Calculated properties

formula; symmetry; case; measured; functional; remark; maximum zone-center phonon frequency (no LO-TO splitting) [cm⁻¹]
C₆H₁₇SbN₂O₅; P1̄, no. 2; -; -; rVV10; without LO-TO splitting; 3137
Ba₂IrCuO₆; Fm3̄m, no. 225; -; -; DFT-PBEsol; without LO-TO splitting; 637
Pb₆Se₅; C2/m, no. 12; -; -; MACE-MPA-0 (machine-learned potential); without LO-TO splitting; 134
HfCrAl₆; P4/mmm, no. 123; -; -; PET-OMat-S (machine-learned potential); without LO-TO splitting; 351
C₁₀H₆S₂; P1̄, no. 2; external pressure of 2 GPa; -; r²SCAN+D3(BJ); without LO-TO splitting; 3271
LaMnSbO₆; P312, no. 149; -; -; rVV10+U; without LO-TO splitting; 641
CaTiH4; R-3m; -; -; MACE-MPA-0 (machine-learned potential); without LO-TO splitting; 1439
YZn₂Ga₂; I4/mmm, no. 139; -; -; PET-OMat-S (machine-learned potential); without LO-TO splitting; 255
TiRuO₃; R3̄m, no. 166; -; -; PET-OMat-S (machine-learned potential); without LO-TO splitting; 730
AuZnGa2; Cmcm; -; -; DFT-PBEsol; without LO-TO splitting; 224
Dy₂RePt₃Si₄; P4̄m2, no. 115; -; -; MACE-MPA-0 (machine-learned potential); without LO-TO splitting; 390
La₁₂AlSn₃; P4/mmm, no. 123; -; -; MACE-MPA-0 (machine-learned potential); without LO-TO splitting; 146
Sr2Ni3ZnGe4; P-4m2; -; -; SevenNet-l3i5 (machine-learned potential); without LO-TO splitting; 217
Ta₄Ge₃P; R3̄m, no. 166; -; -; DFT-PBEsol; without LO-TO splitting; 410
Pd₄Si; P4/nmm, no. 129; -; -; MACE-MPA-0 (machine-learned potential); without LO-TO splitting; 357
VWCN; P3m1, no. 156; -; -; PET-MAD-S 1.6 (machine-learned potential); without LO-TO splitting; 674
TiTaGe; I4/mmm, no. 139; -; -; SevenNet-0 (machine-learned potential); without LO-TO splitting; 262
Fe₉Co₂Pt; P4/mmm, no. 123; -; -; SevenNet-0 (machine-learned potential); "doubtful: it relaxed to a cell whose proportions differ from the given one's by over 8%; without LO-TO splitting"; 271
LaLu₂O₄; Cmcm, no. 63; -; -; SevenNet-0 (machine-learned potential); without LO-TO splitting; 438
wurtzite CdO; P6₃mc, no. 186; -; CdO (rocksalt, Fm-3m): highest zone-centre phonon 262 cm⁻¹ (infrared measurements); DFT (r2SCAN); without LO-TO splitting; 439
Pb₅Sn₃; P4/mmm, no. 123; -; -; DFT-PBEsol; without LO-TO splitting; 94
SrCa₂Sc₄O₉; R32, no. 155; -; -; MACE-MPA-0+D3(BJ) (machine-learned potential); without LO-TO splitting; 724
CuCoAl₂; P4/mmm, no. 123; -; -; SevenNet-l3i5 (machine-learned potential); without LO-TO splitting; 313
Ca₂PdGa₃Al₄; P4̄m2, no. 115; -; -; PET-OMat-S (machine-learned potential); without LO-TO splitting; 322
C₆H₄S₄; P1̄, no. 2; -; -; rVV10; without LO-TO splitting; 3141
Fe₂Al₃Ga; Fd3̄m, no. 227; -; -; DFT-PBEsol; without LO-TO splitting; 374
In₄PAs₂Sb; I4̄, no. 82; -; -; PET-OMAD-S (machine-learned potential); without LO-TO splitting; 293
TaMoCo₈Al₂; P3m1, no. 156; -; -; SevenNet-l3i5 (machine-learned potential); without LO-TO splitting; 363
Cu₂Ag₆In; Immm, no. 71; -; -; SevenNet-l3i5 (machine-learned potential); without LO-TO splitting; 153
CaLu₂O₄; Fd3̄m, no. 227; -; -; DFT-PBEsol; without LO-TO splitting; 578
Pt₂Zr₂O; P4/mmm, no. 123; -; -; SevenNet-0 (machine-learned potential); without LO-TO splitting; 503
Ca₅Ga₄Sn; P4/mmm, no. 123; -; -; MACE-MPA-0 (machine-learned potential); without LO-TO splitting; 172